Computed values

DFT-r2SCAN gives MgIn2SnO6 (#146) (-0.5% uniaxial strain along [1-100]) a volume of 11.9 Å³ per atom.

DFT-r2SCAN gives SrS2 (C2/c) (on the lattice of SrSe2) a calculated smallest direct gap of 1.931 eV.

DFT-HSE06 gives Mg4PAsI2 (#10) a bulk modulus of 45 GPa.

DFT-PBEsol predicts that MgSe (magnesium selenide) (#160) (+3% uniaxial strain along [1-100], other dimensions held) has an energy relative to the unstrained cell of 5.009 meV/atom and a uniaxial stress, positive in tension of 2.027 GPa.

DFT-PBEsol predicts that NiP (Cmcm) has a density of states within about 0.2 eV of the Fermi level of 0.408 states/eV per atom and a mean Fermi velocity of 6.365 10⁵ m/s.

Experimentally, CoSi2 (Fm-3m) has a volume of 12.87 Å³/atom (diffraction). rVV10 predicts that CoSi2 (cobalt disilicide) (#123) has a volume of 12.9 Å³ per atom.

DFT-r2SCAN gives Sc2Zr2CoNiZn2 (I4mm) (at 4 GPa) a change in volume of -3.435 %.

DFT-PBEsol predicts that HfZrInGa (#99) has a density of states within about 0.2 eV of the Fermi level of 0.671 states/eV per atom, a mean Fermi velocity of 4.241 10⁵ m/s, a shear modulus (Hill average) of 55.87 GPa, a Young's modulus (Hill average) of 143.8 GPa, an elastic constant C11 of 185.9 GPa and an elastic constant C12 of 72.66 GPa.

SevenNet-0 (machine-learned potential) gives SrCaBiSbO6 (#146) a volume of 14.9 Å³ per atom.

DFT-HSE06 gives KSc2NbO6 (C2/m) a lowest optical phonon at the zone centre (negative if imaginary) of -111.0 cm⁻¹.

DFT-HSE06 gives CaPt4Ag (#216) a density of states within about 0.2 eV of the Fermi level of 0.421 states/eV per atom.

SevenNet-l3i5 (machine-learned potential) predicts that In2GaAlSb4 (#160) has an elastic constant C44 of 12.55 GPa, a Poisson's ratio (Hill average) of 0.320, a Vickers hardness (empirical estimate) of 2.210 GPa, a longitudinal speed of sound in a polycrystal of 3.296 km/s, a transverse speed of sound in a polycrystal of 1.697 km/s and an elastic Debye temperature of 176.0 K.

DFT-PBEsol predicts that Mg3Cd5S5Te3 (#156) (remark: doubtful: the gap is so narrow that the bands may be crossed or inverted) has a calculated smallest direct gap of 0.063 eV.

DFT-HSE06 gives LaIrGe3 (#107) a formation energy of -0.83 eV per atom.

HISS predicts that Co2Sn3 (P-3m1) (remark: without LO-TO splitting) has a highest zone-center phonon of 245 cm⁻¹.

PET-OMat-S+D3(BJ) (machine-learned potential) predicts that Mg2HgZn5Te8 (#156) (remark: without LO-TO splitting) has a highest zone-center phonon of 290 cm⁻¹.

vdW-DF2 predicts that Sr2Au3Sn (#166) has a formation energy of -0.66 eV per atom.

BEEF-vdW predicts that Cd3ZnS3Te (#156) has a lowest optical phonon at the zone centre (negative if imaginary) of 23.18 cm⁻¹.

optB88-vdW gives Lu2TeS (#166) a volume of 23.3 Å³ per atom.

r2SCAN+SOC predicts that Nb2HfC3 (#71) (on the lattice of Nb2TiC3) has a calculated band gap of 0.00 eV.

DFT-r2SCAN predicts that SrRh3Zn2 (#191) has a resistivity times mean free path, ρλ (along c) of 14.31 10⁻¹⁶ Ω m².

DFT-r2SCAN gives Cd3HgSSeTe2 (#38) a hole mass (harmonic mean over directions) of 0.138 m_e, a highest zone-centre vibration of the computed cell of 246.9 cm⁻¹ and an energy of mixing from Hg4SSeTe2 and Cd4SSeTe2 in the Amm2 structure of 6.736 meV/atom.

SG4 gives CoAl2 (#123) a volume of 14.6 Å³ per atom.

r2SCAN+D3(BJ)-ATM gives CaAl2TiO6 (#146) a mean electronic relative permittivity of 4.055, a long-wavelength refractive index (mean over directions) of 2.014 and a birefringence (extraordinary less ordinary index) of -0.091.